Crystal	Space group	Method	Volume per atom [A^3/atom]	experimental value
calcite-type ScBO3	-	r²SCAN	10.0	volume 9.93 Å³/atom (diffraction)
ScSeCl	Pmmn, No. 59	r2SCAN+rVV10	24.7	-
SrCl2·2H2O	C2/c, No. 15	r2SCAN+rVV10	13.1	volume 13.23 Å³/atom (2 K, diffraction)
Sr2BiGaO6	R-3, No. 148	r²SCAN	13.0	-
Na3ScBr6	P21/c, No. 14	r2SCAN+rVV10	27.1	Na3ScBr6 (P-31c): volume 29.78 Å³/atom (diffraction)
chalcopyrite AgInTe2	-	r2SCANh	33.9	volume 33.02 Å³/atom (diffraction)
Ni5S8	R-3m	PBE	15.7	-
TaCo2Ni	P4/mmm, No. 123	r²SCAN	11.8	-
CaUCoSi6	P4mm, No. 99	r²SCAN	16.6	-
BaOs2P2	I4/mmm, No. 139	PBE	20.3	-
PrCo2As2	I4/mmm, No. 139	r²SCAN	16.8	-
Ag3AsS4	Pmn21, No. 31	r²SCAN	22.6	volume 22.33 Å³/atom (diffraction)
Ca2HgBr6	C2/m	rev-vdW-DF2	31.4	-
RbMg(CO3)F	P-62m, No. 189	r²SCAN	13.2	volume 13.21 Å³/atom (293 K, diffraction)
KCuNb2S4	P3m1	r²SCAN	18.2	-
Pa2Mo	I4/mcm, No. 140	r2SCAN+rVV10	21.7	-
LiCu2I3	Imm2, No. 44	r2SCAN+rVV10	28.3	-
K2Sn2S5	C2/c, No. 15	HSE06+D3	25.2	-
ZnAl2Se4	I-4, No. 82	vdW-DF-cx	23.6	volume 23.58 Å³/atom (diffraction)
UO2(SO4)	P-1, No. 2	r2SCAN+rVV10	15.8	UO2(SO4) (P21/c): volume 15.08 Å³/atom (diffraction)
chalcopyrite ZnSnP2	I-42d	r2SCAN+rVV10	22.4	-
Ba2PtHg	Fm-3m	r²SCAN	31.4	-
A15 Mo3Ge	-	r²SCAN	15.0	-
TiAsTe	Immm, No. 71	r2SCAN+rVV10	20.1	volume 20.00 Å³/atom (153 K, diffraction)